DFT results

Calculations on ordered CuZnAs$_{0.25}$P$_{0.75}$ (No. 215) (+3% (001) biaxial strain) with LDA yield a volume of 14.7 Å³ per atom.
Calculations on O4 V1 W1 (No. 65) (ferromagnetic (010) planes stacked antiferromagnetically) with GGA-PBE yield a volume of 10.8 Å³ per atom.
Calculations on Ba2 Cl2 O1 (No. 65) with LDA yield a volume of 25.8 Å³ per atom.
With GGA-PBE, we obtain for N2 Nb1 V1 (No. 51) a volume of 9.8 Å³ per atom.
Calculations on Ag1 As2 Ba1 Rh1 (No. 119) (-3% (001) biaxial strain) with SevenNet-l3i5 (machine-learned potential) yield a volume of 22.3 Å³ per atom.
With GGA-PBEsol, we obtain for B2 C2 La1 (No. 127) (+1.5% uniaxial deformation along [110]) a volume of 11.4 Å³ per atom. In experiments on unstrained B2 C2 La1 (P4/mbm), the volume is 11.55 Å³/atom (diffraction).
Calculations on Co2 Ni2 Pd1 (No. 166) (-1% (0001) biaxial strain) with SevenNet-l3i5 (machine-learned potential) yield a volume of 11.6 Å³ per atom.
With PET-OMat-S (machine-learned potential), we obtain for Ca3BN3 (P4/mmm) (+2.25% uniaxial strain along [100]) a volume of 15.0 Å³ per atom. When unstrained Ca3BN3 (P4/mmm) is measured, the volume is 14.78 Å³/atom (diffraction).